Computed values

F12Ni5Sn (space group I4_1md)
functional: r²SCAN+U
volume: 12.3 Å³ per atom

Cs2P2Si (space group Ibam)
functional: r2SCAN
volume: 33.4 Å³ per atom
experiment: volume = 32.66 Å³/atom (diffraction)

wurtzite BeTe
functional: r2SCAN
volume: 22.6 Å³ per atom

MoO5Zn3 (space group P3)
functional: r2SCAN
volume: 11.2 Å³ per atom

ZrPt3Si (space group Cmcm)
functional: r2SCAN
volume: 15.9 Å³ per atom

BiCrMg2 (space group P-3m1)
functional: r²SCAN+rVV10
volume: 23.0 Å³ per atom

PtCu2P2 (space group Cmc21)
functional: r²SCAN+rVV10
volume: 14.1 Å³ per atom

Cr5Ta2TiV (space group Imm2)
functional: r2SCAN
volume: 13.7 Å³ per atom

TaGa2Ge2 (space group P4mm)
functional: r2SCAN
volume: 18.8 Å³ per atom

CaO4Ru (space group P-1)
functional: r2SCAN
volume: 12.8 Å³ per atom

Na15SrIn4O9F11 (space group Pm)
functional: r2SCAN
volume: 12.5 Å³ per atom

MoO6SbSc (space group P2_1)
functional: r²SCAN+rVV10
volume: 11.5 Å³ per atom

Zn3ZrO5 (space group Pc)
functional: r2SCAN
volume: 11.7 Å³ per atom

F6NbZn (space group P2_1/c)
functional: r²SCAN+rVV10
volume: 11.2 Å³ per atom

O4SiZn2 (space group Pmn2_1), without spin polarization
functional: r²SCAN+rVV10
volume: 12.3 Å³ per atom
experiment: O4SiZn2 (R-3): volume = 12.52 Å³/atom (diffraction)

BaPt2O5 (space group Fmmm)
functional: r2SCAN
volume: 15.1 Å³ per atom

NbO2 (space group P-1)
functional: r²SCANh
volume: 13.8 Å³ per atom
experiment: NbO2 (I41/a): volume = 11.72 Å³/atom (diffraction)

Se2V (space group Pa-3)
functional: r²SCAN+rVV10
volume: 20.1 Å³ per atom

FeRu (space group P6_3/mmc)
functional: PBEsol
volume: 12.0 Å³ per atom

Al3MgO8Sb (space group R-3m)
functional: r2SCAN
volume: 10.5 Å³ per atom

Be2CaP2 (space group P-3m1)
functional: r2SCAN
volume: 16.0 Å³ per atom

LiCo5Mn6Si12N24 (space group P1)
functional: r2SCAN
volume: 10.4 Å³ per atom

Al4PdPt6Y (space group I4/mmm)
functional: r2SCAN
volume: 15.4 Å³ per atom

Sc2SnO5 (space group P-1)
functional: r²SCAN+rVV10
volume: 11.6 Å³ per atom

EuN3Ni3 (space group C2/c)
functional: r2SCAN
volume: 12.6 Å³ per atom

HgMnTe (space group P4/nmm)
functional: r²SCAN+rVV10
volume: 29.2 Å³ per atom

Au2IrO3 (space group Pm)
functional: r2SCAN
volume: 14.4 Å³ per atom

Fe2MnNTi3 (space group Fd-3m)
functional: PBEsol
volume: 11.6 Å³ per atom

BaLaO5Ta (space group P2_12_12_1), without spin polarization
functional: r2SCAN
volume: 15.2 Å³ per atom

CuNbO3 (space group R3c)
functional: r²SCAN+U+rVV10
volume: 11.1 Å³ per atom
experiment: CuNbO3 (C2/m): volume = 13.54 Å³/atom (diffraction)

Ge2Si (space group Cmcm)
functional: r2SCAN
volume: 21.8 Å³ per atom

SrIrO4 (space group P-1)
functional: r2SCAN
volume: 14.1 Å³ per atom